Computed values

We ran r²SCAN+rVV10 on triclinic copper tin oxide Cu3Sn2O5 (P1) and found that its D_calc is 7.33 g cm⁻³, its decomposition energy (negative if stable) is 54 meV/atom, its cohesive energy per atom is 4.64 eV per atom and its Fermi-level density of states is 0.09 per eV per atom.

When TiTa3N4 (Pm-3m) is calculated with r²SCAN, the shear modulus is 144 GPa and the Young modulus is 380 GPa.

We ran r²SCAN+U on rhombohedral iron gallium rhodium oxide FeGaRh2O6 (R3) and found that its calculated Eg is 1.0 eV.

When trigonal lead manganese zirconium oxide PbMnZrO5 (P3) is calculated with r²SCAN+U+rVV10 (remark: the magnetic order is undecided), the total magnetic moment per atom is 0.4 μ_B/atom.

We ran r²SCAN+rVV10 on monoclinic BiPt2KFr3Sb3 (Pm) and found that its shear modulus is 8 GPa and its Young modulus is 21 GPa.

When rhombohedral Cu3AsP (R-3m) is calculated with r²SCAN+rVV10, the formation energy is 0.0 eV per atom.

We ran r²SCAN on tetragonal Fe-Ni-Pt compound Fe4Ni2Pt (P4/mmm) and found that its total magnetic moment per atom is 0.0 μ_B/atom.

When rhombohedral ScKTeS (R3m) is calculated with r²SCAN+rVV10, the D_calc is 3.74 g cm⁻³, the decomposition energy (negative if stable) is 43 meV/atom and the cohesive energy per atom is 4.39 eV per atom.

When tetragonal iron palladium sulfide Fe2PdS4 (P-4m2) is calculated with r²SCAN+rVV10, the D_calc is 4.77 g cm⁻³, the decomposition energy (negative if stable) is 62 meV/atom, the cohesive energy per atom is 4.27 eV per atom and the Fermi-level density of states is 0.49 per eV per atom.

We ran PET-MAD, harmonic, on a structure that the potential relaxed and DFT didn't on trigonal titanium aluminum phosphide Ti3AlP4 (P3m1) and found that its lowest zone-center optical phonon frequency (MLIP, imaginary shown as negative) is 13 cm^-1, its highest Γ-point phonon frequency without LO-TO splitting (machine-learning potential) is 533 cm^-1, its MLIP-predicted frequency of the softest cell-doubling mode (negative for an unstable mode) is 5 cm^-1, its largest imaginary phonon frequency from a machine-learning potential (given as negative, 0 if none) is 0 cm^-1, its upper limit of the phonon spectrum predicted by an ML potential is 533 cm^-1 and its average phonon frequency from a machine-learning interatomic potential is 278 cm^-1.

We ran r²SCAN on AuZn (P213) and found that its atomic volume is 16 Å3/atom. As measured, AuZn (Pm-3m) has a volume of 16.23 Å³/atom (diffraction).

We ran HSE on tetragonal SrSiAs2 (I-42d) and found that its calculated Eg^dir is 1.70 eV.